First-principles data

We ran DFT-PBEsol on Mn3Sn2 [Pnma] and found that its volume is 16 Å³ per atom.
We ran MACE-MPA-0 (machine-learned potential) on Sr2SnS3 [C2/c] and found that its volume is 27 Å³ per atom.
When ZrCoGa5 [P4/mmm] is calculated with WC, the volume is 16 Å³ per atom.
When fcc Ni (uniaxial strain ε = +0.75% along [111]) is calculated with MEAM (force field), the volume is 11 Å³ per atom. When unstrained Ni (Fm-3m) is measured, the volume is 10.94 Å³/atom (diffraction).